Relaxed structures from a DFT study of Sc on Ta's site in Ta3N5 (Cmcm)

They can include metastable forms and reference structures, such as a clean host or a free molecule. Learned potentials proposed many of the starting structures, and made any amorphous part.

A periodic cell (N50ScTa29, charge +4), relaxed in HSE06 with forces of up to 0.91 eV/Å left:
80
Lattice="0 -10.2616 0 0 0 10.2984 -9.6807 -5.1308 0" pbc="T T T"
Ta -9.639 -6.757 0.5
Ta -1.903 -6.424 0.46
Ta -3.91 -11.667 0.592
Ta -7.744 -11.641 0.644
Ta -5.771 -6.459 0.607
N -5.823 -12.243 0.731
N -1.974 -2.006 0.739
N -0.059 -7.291 0.776
N -7.697 -7.027 0.804
N -3.736 -7.087 0.964
N -7.798 -9.763 1.209
N -4.006 -9.815 1.177
N -5.814 -4.628 1.222
N -1.863 -4.648 1.21
N -1.061 -10.054 1.691
N -1.855 -9.382 2.067
N -7.599 -12.538 2.593
Ta -7.822 -8.278 2.603
Ta -4.132 -8.304 2.567
N -5.885 -7.666 2.582
Ta -5.768 -3.093 2.592
Ta -1.945 -3.121 2.596
N -3.857 -2.398 2.58
N -0.017 -2.384 2.576
Sc -9.406 -13.315 2.703
N -3.879 -9.786 3.943
N -5.802 -4.62 3.939
N -9.521 -14.923 4.007
N -7.761 -9.738 3.967
N -1.913 -4.599 3.961
N -3.749 -7.075 4.18
N -0.053 -7.026 4.338
N -5.787 -12.216 4.427
N -7.7 -7.064 4.388
N -1.907 -1.967 4.405
Ta -3.86 -11.628 4.538
Ta -7.712 -11.587 4.553
Ta -9.623 -6.491 4.564
Ta -5.767 -6.46 4.554
Ta -1.914 -6.379 4.709
Ta -9.66 -13.993 5.726
Ta -3.846 -8.899 5.742
Ta -7.683 -8.835 5.787
Ta -5.802 -3.708 5.76
Ta -1.922 -3.637 5.777
N -7.743 -13.354 5.911
N -5.757 -8.232 5.885
N -1.927 -8.238 5.941
N -3.853 -3.114 5.928
N -9.636 -8.204 5.965
N -7.68 -10.682 6.385
N -3.847 -10.709 6.373
N -5.755 -5.582 6.354
N -1.955 -5.532 6.421
N -0.005 -0.417 6.453
N -9.665 -12.888 7.712
N -5.793 -12.92 7.72
Ta -7.66 -12.195 7.697
Ta -3.852 -12.235 7.707
N -7.709 -7.769 7.75
N -3.89 -7.809 7.717
Ta -9.629 -7.069 7.677
Ta -5.78 -7.084 7.721
Ta -2.021 -7.13 7.704
N -1.897 -2.657 7.756
N -1.981 -5.564 9.047
N -7.69 -10.713 9.086
N -3.855 -10.733 9.058
N -5.748 -5.597 9.101
N -9.651 -5.494 9.327
Ta -9.675 -13.817 9.424
N -7.732 -13.369 9.536
N -1.972 -8.261 9.477
N -3.884 -3.143 9.511
N -9.644 -8.239 9.564
N -5.768 -8.243 9.574
Ta -7.655 -8.9 9.678
Ta -3.875 -8.921 9.663
Ta -5.824 -3.728 9.686
Ta -1.991 -3.683 9.674

A periodic cell (N50ScTa29, charge +3, net moment 1 μB), relaxed in HSE06 with forces of up to 0.37 eV/Å left:
80
Lattice="0 -10.2616 0 0 0 10.2984 -9.6807 -5.1308 0" pbc="T T T"
Ta -9.676 -6.806 0.52
Ta -7.701 -11.664 0.626
Ta -3.865 -11.615 0.631
N -0.002 -7.232 0.614
Ta -5.807 -6.487 0.626
Ta -1.972 -6.532 0.631
N -5.789 -12.244 0.729
N -3.889 -7.122 0.728
N -7.73 -7.101 0.799
N -1.947 -1.973 0.794
N -7.736 -9.797 1.195
N -3.858 -9.764 1.224
N -1.946 -4.664 1.194
N -5.825 -4.634 1.22
N -9.679 -15.251 1.992
N -7.673 -12.529 2.573
Ta -7.72 -8.295 2.571
Ta -3.887 -8.215 2.575
Sc -0.001 -7.95 2.574
N -5.792 -7.553 2.572
N -2.011 -7.376 2.574
Ta -1.97 -3.165 2.571
Ta -5.804 -3.085 2.574
N 0 -2.581 2.574
N -3.887 -2.427 2.571
N -9.676 -15.253 3.151
N -7.727 -9.796 3.95
N -3.85 -9.767 3.926
N -5.825 -4.635 3.93
N -1.946 -4.663 3.95
N -7.73 -7.104 4.346
N -5.791 -12.244 4.415
N -3.89 -7.122 4.418
N -1.948 -1.976 4.351
Ta -7.704 -11.662 4.524
Ta -3.865 -11.619 4.518
N -0.003 -7.231 4.532
Ta -5.809 -6.489 4.524
Ta -1.973 -6.528 4.517
Ta -9.676 -6.808 4.627
Ta -3.903 -8.887 5.749
Ta -7.696 -8.929 5.771
Ta -5.78 -3.757 5.752
Ta -1.992 -3.794 5.771
N -9.678 -8.273 5.901
N -5.83 -8.282 5.929
N -3.851 -3.153 5.924
N -7.709 -13.421 5.959
Ta -0.004 -8.693 5.997
N -1.969 -8.291 5.959
N -9.679 -5.537 6.177
N -7.688 -10.736 6.381
N -3.868 -10.734 6.35
N -5.809 -5.603 6.355
N -2.01 -5.604 6.379
N -5.733 -12.901 7.724
Ta -7.561 -12.224 7.726
Ta -3.802 -12.213 7.723
N -3.941 -7.78 7.725
N -7.81 -7.748 7.723
N -0.001 -7.746 7.725
Ta -5.861 -7.088 7.723
Ta -2.107 -7.087 7.724
Ta -9.67 -6.965 7.715
N -1.867 -2.618 7.721
N -7.673 -10.733 9.065
N -3.858 -10.735 9.091
N -5.807 -5.604 9.089
N -2.008 -5.602 9.066
N -9.679 -5.544 9.26
Ta -0.006 -8.697 9.45
N -7.71 -13.424 9.49
N -9.679 -8.268 9.54
N -5.829 -8.281 9.52
N -1.969 -8.293 9.49
N -3.854 -3.151 9.523
Ta -7.695 -8.925 9.671
Ta -3.904 -8.889 9.695
Ta -5.782 -3.76 9.693
Ta -1.995 -3.791 9.67

A periodic cell (N50ScTa29, charge +2), relaxed in HSE06:
80
Lattice="0 -10.2616 0 0 0 10.2984 -9.6807 -5.1308 0" pbc="T T T"
Ta -7.717 -11.666 0.639
Ta -3.867 -11.621 0.629
N -0.002 -7.224 0.617
Ta -9.675 -6.737 0.558
Ta -5.804 -6.492 0.624
Ta -1.956 -6.534 0.643
N -5.792 -12.242 0.729
N -3.888 -7.119 0.727
N -7.731 -7.106 0.796
N -1.946 -1.978 0.791
N -7.745 -9.798 1.2
N -3.867 -9.766 1.221
N -1.937 -4.665 1.199
N -5.817 -4.635 1.218
N -0.006 -10.135 1.957
N -7.674 -12.544 2.573
Ta -7.734 -8.289 2.571
Ta -3.888 -8.217 2.574
Sc -0.001 -8.097 2.575
N -5.794 -7.545 2.573
N -2.013 -7.395 2.574
Ta -1.959 -3.159 2.57
Ta -5.805 -3.086 2.573
N -0.001 -2.607 2.57
N -3.886 -2.419 2.572
N -0.001 -10.143 3.183
N -7.737 -9.796 3.946
N -3.859 -9.766 3.927
N -1.937 -4.664 3.947
N -5.816 -4.635 3.93
N -7.733 -7.108 4.349
N -5.792 -12.242 4.415
N -3.89 -7.12 4.418
N -1.946 -1.979 4.353
Ta -7.719 -11.664 4.512
Ta -3.866 -11.621 4.521
N -0.003 -7.221 4.529
Ta -5.808 -6.49 4.526
Ta -1.958 -6.531 4.504
Ta -9.677 -6.732 4.592
Ta -7.719 -8.921 5.764
Ta -3.906 -8.884 5.751
Ta -5.776 -3.753 5.752
Ta -1.968 -3.786 5.765
N -9.678 -8.259 5.904
N -5.834 -8.279 5.929
N -3.844 -3.15 5.925
N -7.705 -13.419 5.955
Ta -0.004 -8.69 5.974
N -1.971 -8.289 5.956
N -9.678 -5.532 6.188
N -7.699 -10.733 6.376
N -3.865 -10.732 6.354
N -5.81 -5.601 6.358
N -1.998 -5.601 6.375
N -5.737 -12.899 7.723
Ta -7.57 -12.217 7.725
Ta -3.803 -12.22 7.724
N -7.802 -7.752 7.724
N -3.935 -7.778 7.724
N 0.001 -7.75 7.722
Ta -5.856 -7.095 7.723
Ta -2.095 -7.082 7.723
Ta -9.668 -6.993 7.723
N -1.872 -2.62 7.723
N -7.684 -10.732 9.069
N -3.857 -10.732 9.09
N -5.807 -5.601 9.088
N -1.996 -5.601 9.069
N -9.679 -5.534 9.255
N -7.707 -13.42 9.491
Ta -0.006 -8.691 9.468
N -9.679 -8.26 9.539
N -5.834 -8.28 9.519
N -1.971 -8.291 9.491
N -3.846 -3.152 9.521
Ta -7.718 -8.919 9.678
Ta -3.908 -8.884 9.693
Ta -5.778 -3.754 9.692
Ta -1.97 -3.785 9.677

A periodic cell (N50ScTa29, charge +1, net moment 1 μB), relaxed in HSE06 with forces of up to 0.71 eV/Å left:
80
Lattice="0 -10.2616 0 0 0 10.2984 -9.6807 -5.1308 0" pbc="T T T"
Ta -7.72 -11.667 0.645
Ta -3.858 -11.626 0.63
N -0.004 -7.224 0.634
Ta -9.675 -6.637 0.587
Ta -5.815 -6.496 0.625
Ta -1.956 -6.536 0.65
N -5.789 -12.242 0.73
N -3.894 -7.118 0.727
N -7.738 -7.133 0.781
N -1.941 -2.003 0.776
N -7.753 -9.805 1.206
N -3.869 -9.769 1.223
N -1.931 -4.672 1.205
N -5.816 -4.638 1.22
N -0.011 -10.134 1.871
N -7.671 -12.553 2.575
Ta -7.755 -8.291 2.576
Ta -3.89 -8.218 2.576
Sc -0.005 -8.15 2.576
N -5.798 -7.539 2.576
N -2.018 -7.407 2.576
Ta -1.941 -3.157 2.573
Ta -5.806 -3.086 2.575
N -0.002 -2.632 2.558
N -3.885 -2.409 2.574
N -0.003 -10.197 3.188
N -7.749 -9.804 3.942
N -3.862 -9.767 3.929
N -1.927 -4.67 3.941
N -5.816 -4.636 3.931
N -5.79 -12.24 4.417
N -7.745 -7.125 4.362
N -3.895 -7.115 4.421
N -1.935 -1.994 4.364
Ta -7.722 -11.666 4.512
Ta -3.855 -11.624 4.523
N -0.005 -7.232 4.521
Ta -9.677 -6.571 4.54
Ta -5.822 -6.492 4.527
Ta -1.959 -6.532 4.505
Ta -7.747 -8.9 5.755
Ta -3.907 -8.883 5.753
Ta -5.774 -3.754 5.755
Ta -1.937 -3.767 5.755
N -5.835 -8.281 5.929
N -9.677 -8.239 5.913
N -3.841 -3.15 5.924
N -7.704 -13.42 5.958
Ta -0.002 -8.686 5.978
N -1.969 -8.288 5.96
N -9.678 -5.52 6.219
N -7.711 -10.73 6.37
N -3.861 -10.732 6.359
N -5.812 -5.602 6.362
N -1.978 -5.598 6.37
N -9.679 -12.878 7.731
N -5.742 -12.9 7.723
Ta -7.578 -12.203 7.728
Ta -3.802 -12.232 7.724
N -7.79 -7.768 7.724
N -3.927 -7.779 7.725
Ta -5.85 -7.107 7.723
Ta -2.084 -7.068 7.726
Ta -9.665 -7.041 7.716
N -1.881 -2.637 7.724
N -7.688 -10.732 9.074
N -3.853 -10.735 9.087
N -5.811 -5.604 9.086
N -1.989 -5.601 9.075
N -9.678 -5.527 9.236
N -7.708 -13.421 9.494
Ta -0.005 -8.696 9.487
N -9.677 -8.255 9.523
N -5.832 -8.284 9.518
N -1.969 -8.291 9.493
N -3.847 -3.154 9.521
Ta -7.736 -8.906 9.688
Ta -3.906 -8.887 9.694
Ta -5.779 -3.757 9.693
Ta -1.951 -3.772 9.687

A periodic cell (N50ScTa29), relaxed in HSE06 with forces of up to 0.61 eV/Å left:
80
Lattice="0 -10.2616 0 0 0 10.2984 -9.6807 -5.1308 0" pbc="T T T"
Ta -7.721 -11.665 0.645
Ta -3.849 -11.63 0.63
N -0.005 -7.223 0.642
Ta -9.676 -6.522 0.629
Ta -5.825 -6.498 0.624
Ta -1.956 -6.532 0.648
N -5.79 -12.243 0.73
N -3.895 -7.118 0.727
N -7.737 -7.144 0.775
N -1.944 -2.013 0.771
N -7.76 -9.808 1.21
N -3.871 -9.77 1.222
N -1.924 -4.674 1.209
N -5.817 -4.639 1.219
N -0.011 -10.159 1.849
N -7.678 -12.556 2.572
Ta -7.769 -8.281 2.575
Ta -3.89 -8.219 2.574
Sc -0.01 -8.174 2.573
N -5.798 -7.54 2.574
N -2.017 -7.414 2.573
Ta -5.81 -3.087 2.574
Ta -1.929 -3.147 2.574
N -0.004 -2.643 2.571
N -3.89 -2.408 2.571
N -0.003 -10.192 3.246
N -7.748 -9.808 3.938
N -3.864 -9.771 3.928
N -1.933 -4.674 3.937
N -5.816 -4.639 3.93
N -5.793 -12.244 4.414
N -7.737 -7.141 4.37
N -3.895 -7.118 4.42
N -1.944 -2.009 4.371
Ta -7.725 -11.664 4.509
Ta -3.849 -11.63 4.522
N -0.006 -7.232 4.509
Ta -9.678 -6.499 4.506
Ta -5.829 -6.497 4.525
Ta -1.958 -6.53 4.504
Ta -7.757 -8.89 5.752
Ta -3.903 -8.883 5.752
Ta -5.776 -3.753 5.755
Ta -1.927 -3.756 5.752
N -9.677 -8.252 5.932
N -5.829 -8.285 5.932
N -3.846 -3.152 5.925
N -7.705 -13.426 5.957
Ta 0.001 -8.7 5.965
N -1.965 -8.293 5.961
N -9.679 -5.526 6.234
N -7.716 -10.733 6.366
N -3.863 -10.733 6.359
N -5.809 -5.602 6.362
N -1.966 -5.601 6.365
N -9.676 -12.882 7.729
N -5.749 -12.902 7.724
Ta -7.591 -12.198 7.728
Ta -3.805 -12.237 7.725
N -7.775 -7.77 7.721
N -3.917 -7.78 7.726
Ta -9.663 -7.066 7.717
Ta -5.842 -7.112 7.723
Ta -2.066 -7.066 7.726
N -1.893 -2.64 7.721
N -7.693 -10.731 9.076
N -3.853 -10.733 9.085
N -5.808 -5.603 9.084
N -1.984 -5.6 9.076
N -9.679 -5.527 9.213
N -7.707 -13.425 9.495
Ta -0.002 -8.702 9.492
N -9.678 -8.26 9.506
N -5.83 -8.285 9.516
N -1.966 -8.292 9.492
N -3.847 -3.152 9.522
Ta -7.756 -8.892 9.697
Ta -3.907 -8.884 9.692
Ta -5.777 -3.755 9.69
Ta -1.931 -3.759 9.694

A periodic cell (N50ScTa29, charge -1, net moment 1 μB), relaxed in HSE06 with forces of up to 0.36 eV/Å left:
80
Lattice="0 -10.2616 0 0 0 10.2984 -9.6807 -5.1308 0" pbc="T T T"
Ta -7.732 -11.661 0.644
Ta -3.851 -11.627 0.627
Ta -5.826 -6.497 0.622
Ta -1.947 -6.53 0.649
Ta 0 -1.352 0.603
N -5.792 -12.24 0.73
N -0.004 -7.203 0.658
N -3.893 -7.115 0.728
N -7.738 -7.131 0.763
N -1.944 -2.001 0.764
N -7.751 -9.801 1.208
N -3.874 -9.768 1.224
N -1.936 -4.669 1.215
N -5.816 -4.636 1.219
N -9.672 -15.276 1.872
N -7.672 -12.555 2.571
Ta -7.784 -8.266 2.563
Ta -3.892 -8.212 2.574
Sc -0.009 -8.179 2.571
N -5.802 -7.529 2.57
N -2.022 -7.418 2.573
Ta -5.81 -3.082 2.572
Ta -1.921 -3.134 2.582
N -0.008 -2.625 2.572
N -3.888 -2.399 2.572
N -0.011 -10.171 3.288
N -7.743 -9.8 3.93
N -3.869 -9.768 3.926
N -1.934 -4.667 3.937
N -5.817 -4.638 3.927
N -5.794 -12.243 4.412
N -7.736 -7.135 4.375
N -3.895 -7.114 4.414
N -1.95 -2.004 4.385
Ta -7.734 -11.657 4.505
Ta -3.855 -11.626 4.523
N -0.004 -7.2 4.488
Ta -5.829 -6.497 4.524
Ta -1.949 -6.527 4.503
Ta 0 -1.361 4.549
Ta -7.756 -8.89 5.74
Ta -3.898 -8.881 5.753
Ta -5.78 -3.753 5.752
Ta -1.926 -3.757 5.761
N -7.711 -13.423 5.942
Ta -0.001 -8.736 5.927
N -9.675 -8.288 5.925
N -5.823 -8.284 5.927
N -1.961 -8.288 5.941
N -3.855 -3.151 5.924
N -0.002 -0.4 6.294
N -7.715 -10.736 6.364
N -3.862 -10.73 6.362
N -5.804 -5.602 6.361
N -1.969 -5.605 6.368
N -9.677 -12.922 7.723
N -5.763 -12.911 7.723
Ta -7.615 -12.21 7.719
Ta -3.813 -12.245 7.726
N -7.75 -7.785 7.726
N -3.902 -7.79 7.723
Ta -9.657 -7.104 7.731
Ta -5.83 -7.117 7.724
Ta -2.038 -7.077 7.727
N -1.914 -2.665 7.721
N -7.707 -10.734 9.069
N -3.854 -10.732 9.083
N -5.804 -5.601 9.079
N -1.974 -5.605 9.075
N -9.659 -5.532 9.141
N -7.712 -13.419 9.504
Ta -0.002 -8.739 9.51
N -5.821 -8.282 9.523
N -1.961 -8.29 9.505
N -3.854 -3.15 9.524
N 0.001 -3.163 9.522
Ta -7.76 -8.892 9.683
Ta -3.901 -8.882 9.694
Ta -5.785 -3.752 9.69
Ta -1.929 -3.758 9.703

A periodic cell (N50ScTa29, charge -2), relaxed in HSE06 with forces of up to 0.20 eV/Å left:
80
Lattice="0 -10.2616 0 0 0 10.2984 -9.6807 -5.1308 0" pbc="T T T"
Ta -7.758 -11.652 0.644
Ta -3.861 -11.63 0.611
Ta -9.678 -6.497 0.596
Ta -5.81 -6.5 0.614
Ta -1.915 -6.524 0.648
N -5.786 -12.25 0.737
N -3.895 -7.12 0.73
N 0 -7.061 0.691
N -7.743 -7.115 0.757
N -1.936 -1.979 0.76
N 0 -9.817 1.149
N -7.739 -9.78 1.219
N -3.869 -9.777 1.218
N -5.815 -4.646 1.218
N -1.948 -4.648 1.217
N -7.664 -12.593 2.573
Ta -7.762 -8.247 2.571
Ta -3.88 -8.223 2.572
Sc -0.005 -8.239 2.571
N -5.814 -7.538 2.572
N -2.025 -7.458 2.569
Ta -5.814 -3.089 2.571
Ta -1.939 -3.117 2.571
N -0.001 -2.461 2.572
N -3.866 -2.414 2.571
N -7.731 -9.779 3.929
N -3.867 -9.777 3.928
N -5.811 -4.646 3.929
N -1.947 -4.649 3.929
N -9.678 -14.947 3.996
N -5.787 -12.249 4.406
N -7.745 -7.114 4.383
N -3.896 -7.12 4.411
N -0.002 -7.063 4.45
N -1.937 -1.98 4.383
Ta -7.761 -11.653 4.502
Ta -3.865 -11.63 4.537
Ta -5.814 -6.499 4.534
Ta -1.918 -6.521 4.502
Ta 0.001 -1.366 4.554
Ta 0 -8.91 5.734
Ta -7.742 -8.909 5.761
Ta -3.872 -8.882 5.761
Ta -5.808 -3.753 5.761
Ta -1.936 -3.776 5.762
N -7.735 -13.42 5.914
N -9.677 -8.313 5.919
N -5.81 -8.288 5.922
N -1.937 -8.291 5.916
N -3.865 -3.156 5.919
N -7.722 -10.742 6.37
N -3.869 -10.741 6.366
N -5.81 -5.61 6.367
N -1.959 -5.611 6.367
N 0 -0.498 6.399
N -5.799 -12.959 7.722
N -9.676 -12.918 7.723
Ta -7.741 -12.27 7.723
Ta -3.854 -12.279 7.723
N -7.737 -7.828 7.725
N -3.873 -7.829 7.723
Ta -9.668 -7.161 7.724
Ta -5.8 -7.148 7.724
Ta -1.911 -7.14 7.724
N -1.937 -2.697 7.722
N -9.676 -5.629 9.047
N -7.712 -10.743 9.074
N -3.866 -10.741 9.075
N -5.805 -5.61 9.076
N -1.957 -5.611 9.071
N -7.736 -13.422 9.531
N -9.679 -8.318 9.526
N -5.811 -8.29 9.524
N -1.938 -8.29 9.529
N -3.865 -3.156 9.526
Ta -7.746 -8.906 9.681
Ta -3.876 -8.882 9.68
Ta -0.001 -8.908 9.705
Ta -5.81 -3.753 9.681
Ta -1.938 -3.779 9.679

A periodic cell (N50ScTa29, charge +2, net moment 2 μB), relaxed in HSE06 with forces of up to 0.12 eV/Å left:
80
Lattice="0 -10.2616 0 0 0 10.2984 -9.6807 -5.1308 0" pbc="T T T"
Ta -7.71 -11.667 0.633
Ta -3.859 -11.624 0.628
N -0.002 -7.239 0.631
Ta -9.675 -6.698 0.567
Ta -5.813 -6.493 0.623
Ta -1.964 -6.536 0.638
N -5.788 -12.245 0.728
N -3.892 -7.12 0.725
N -7.73 -7.131 0.786
N -1.947 -2 0.782
N -7.751 -9.805 1.203
N -3.864 -9.769 1.221
N -1.934 -4.671 1.202
N -5.821 -4.637 1.219
N -0.003 -10.154 1.952
N -7.671 -12.541 2.573
Ta -7.734 -8.295 2.571
Ta -3.887 -8.222 2.574
Sc -0.004 -8.045 2.573
N -5.796 -7.553 2.571
N -2.015 -7.394 2.573
Ta -1.957 -3.162 2.571
Ta -5.807 -3.09 2.574
N -0.001 -2.587 2.573
N -3.885 -2.423 2.572
N 0 -10.16 3.186
N -7.742 -9.804 3.942
N -3.856 -9.77 3.927
N -1.932 -4.67 3.943
N -5.82 -4.639 3.932
N -5.789 -12.244 4.417
N -7.73 -7.134 4.359
N -3.892 -7.12 4.42
N -1.949 -2.002 4.362
Ta -7.713 -11.665 4.518
Ta -3.86 -11.625 4.521
N -0.002 -7.24 4.516
Ta -5.815 -6.495 4.526
Ta -1.964 -6.532 4.511
Ta -9.677 -6.697 4.575
Ta -7.718 -8.91 5.759
Ta -3.902 -8.888 5.75
Ta -5.78 -3.757 5.753
Ta -1.967 -3.774 5.759
N -5.831 -8.288 5.934
N -9.677 -8.223 5.894
N -3.848 -3.157 5.93
N -7.705 -13.418 5.959
Ta -0.003 -8.691 5.989
N -1.971 -8.286 5.96
N -9.679 -5.52 6.193
N -7.708 -10.731 6.372
N -3.86 -10.737 6.354
N -5.816 -5.606 6.356
N -1.985 -5.597 6.372
N -5.74 -12.895 7.725
Ta -7.571 -12.208 7.727
Ta -3.801 -12.225 7.724
N -7.805 -7.76 7.723
N -3.933 -7.772 7.725
N 0 -7.741 7.724
Ta -5.857 -7.101 7.722
Ta -2.094 -7.072 7.725
Ta -9.669 -6.996 7.72
N -1.87 -2.627 7.722
N -7.692 -10.728 9.072
N -3.851 -10.736 9.089
N -5.814 -5.607 9.086
N -1.986 -5.596 9.072
N -9.679 -5.521 9.247
N -7.706 -13.419 9.489
Ta -0.005 -8.691 9.456
N -5.832 -8.287 9.515
N -1.971 -8.288 9.489
N -9.678 -8.224 9.548
N -3.85 -3.158 9.518
Ta -7.719 -8.907 9.685
Ta -3.904 -8.888 9.693
Ta -5.782 -3.761 9.692
Ta -1.97 -3.772 9.685

A periodic cell (N50ScTa29, charge +4), relaxed in DD-RSH-CAM with forces of up to 0.18 eV/Å left:
80
Lattice="0 -10.2616 0 0 0 10.2984 -9.6807 -5.1308 0" pbc="T T T"
Ta -9.638 -6.76 0.502
Ta -1.904 -6.419 0.457
Ta -3.91 -11.667 0.593
Ta -7.739 -11.643 0.646
Ta -5.773 -6.456 0.607
N -5.821 -12.246 0.729
N -1.973 -2.008 0.742
N -0.061 -7.294 0.779
N -7.695 -7.029 0.805
N -3.733 -7.092 0.964
N -7.801 -9.765 1.207
N -4.013 -9.815 1.174
N -5.811 -4.628 1.223
N -1.863 -4.647 1.212
N -1.064 -10.055 1.7
N -1.847 -9.389 2.072
N -7.598 -12.546 2.591
Ta -7.822 -8.282 2.602
Ta -4.142 -8.306 2.566
N -5.888 -7.666 2.582
Ta -5.77 -3.096 2.593
Ta -1.947 -3.123 2.599
N -3.857 -2.397 2.58
N -0.019 -2.386 2.581
Sc -9.406 -13.315 2.704
N -3.879 -9.787 3.942
N -5.799 -4.621 3.938
N -9.519 -14.924 4.008
N -7.764 -9.74 3.966
N -1.916 -4.602 3.965
N -3.751 -7.08 4.18
N -0.057 -7.028 4.336
N -5.787 -12.218 4.427
N -7.703 -7.067 4.387
N -1.909 -1.965 4.405
Ta -7.713 -11.59 4.549
Ta -3.862 -11.628 4.537
Ta -9.622 -6.491 4.565
Ta -5.771 -6.458 4.553
Ta -1.915 -6.382 4.708
Ta -9.661 -13.995 5.729
Ta -3.845 -8.902 5.743
Ta -7.68 -8.837 5.786
Ta -5.804 -3.708 5.76
Ta -1.925 -3.629 5.78
N -7.745 -13.352 5.912
N -5.756 -8.231 5.885
N -1.927 -8.24 5.943
N -3.855 -3.114 5.93
N -9.635 -8.205 5.968
N -7.68 -10.683 6.381
N -3.843 -10.71 6.372
N -5.756 -5.582 6.353
N -1.955 -5.527 6.417
N -0.005 -0.416 6.456
N -9.665 -12.886 7.71
N -5.792 -12.918 7.719
Ta -7.658 -12.193 7.697
Ta -3.85 -12.233 7.707
N -7.707 -7.77 7.747
N -3.889 -7.803 7.714
Ta -9.626 -7.071 7.671
Ta -5.778 -7.082 7.72
Ta -2.022 -7.128 7.702
N -1.896 -2.651 7.758
N -1.978 -5.56 9.045
N -7.69 -10.713 9.087
N -3.847 -10.732 9.059
N -5.749 -5.597 9.1
N -9.651 -5.488 9.338
Ta -9.674 -13.812 9.419
N -7.731 -13.367 9.534
N -1.972 -8.257 9.475
N -3.883 -3.144 9.509
N -9.641 -8.235 9.562
N -5.767 -8.241 9.571
Ta -7.653 -8.899 9.677
Ta -3.874 -8.921 9.662
Ta -5.824 -3.728 9.684
Ta -1.992 -3.678 9.672

A periodic cell (N50ScTa29, charge +3, net moment 1 μB), relaxed in DD-RSH-CAM with forces of up to 0.42 eV/Å left:
80
Lattice="0 -10.2616 0 0 0 10.2984 -9.6807 -5.1308 0" pbc="T T T"
Ta -9.676 -6.806 0.522
Ta -7.7 -11.666 0.628
Ta -3.864 -11.615 0.633
N -0.002 -7.238 0.615
Ta -5.807 -6.487 0.627
Ta -1.973 -6.534 0.634
N -5.788 -12.245 0.731
N -3.89 -7.124 0.729
N -7.729 -7.101 0.802
N -1.948 -1.974 0.796
N -7.736 -9.799 1.194
N -3.86 -9.765 1.224
N -1.945 -4.665 1.193
N -5.823 -4.635 1.22
N 0 -10.12 1.995
N -7.673 -12.532 2.573
Ta -7.721 -8.297 2.57
Ta -3.889 -8.219 2.576
Sc -0.001 -7.958 2.574
N -5.792 -7.555 2.572
N -2.011 -7.377 2.574
Ta -1.97 -3.167 2.57
Ta -5.803 -3.089 2.575
N 0 -2.582 2.574
N -3.887 -2.429 2.57
N -9.677 -15.254 3.148
N -7.727 -9.798 3.949
N -3.852 -9.768 3.926
N -5.823 -4.636 3.931
N -1.945 -4.665 3.95
N -7.729 -7.105 4.343
N -1.949 -1.977 4.348
N -5.79 -12.245 4.413
N -3.891 -7.123 4.417
Ta -7.703 -11.663 4.523
Ta -3.864 -11.62 4.516
N -0.003 -7.237 4.531
Ta -5.81 -6.49 4.523
Ta -1.974 -6.53 4.515
Ta -9.676 -6.808 4.627
Ta -3.904 -8.886 5.75
Ta -7.696 -8.931 5.77
Ta -5.779 -3.756 5.752
Ta -1.992 -3.796 5.771
N -9.677 -8.271 5.898
N -5.832 -8.28 5.931
N -3.849 -3.152 5.926
N -7.706 -13.419 5.961
Ta -0.004 -8.689 5.999
N -1.971 -8.29 5.961
N -9.678 -5.532 6.173
N -3.867 -10.733 6.349
N -7.687 -10.736 6.38
N -5.81 -5.602 6.354
N -2.013 -5.604 6.379
N -5.73 -12.895 7.724
Ta -7.556 -12.221 7.727
Ta -3.799 -12.208 7.723
N -3.943 -7.776 7.726
N -7.812 -7.744 7.723
N -0.001 -7.743 7.726
Ta -5.862 -7.085 7.722
Ta -2.11 -7.084 7.724
Ta -9.669 -6.96 7.713
N -1.864 -2.615 7.721
N -7.671 -10.732 9.066
N -3.856 -10.734 9.092
N -5.807 -5.603 9.09
N -2.011 -5.601 9.066
N -9.679 -5.541 9.262
Ta -0.006 -8.695 9.448
N -7.708 -13.423 9.488
N -9.678 -8.265 9.541
N -5.83 -8.279 9.518
N -1.971 -8.292 9.488
N -3.853 -3.151 9.521
Ta -7.695 -8.926 9.671
Ta -3.905 -8.889 9.694
Ta -5.782 -3.76 9.693
Ta -1.995 -3.792 9.67
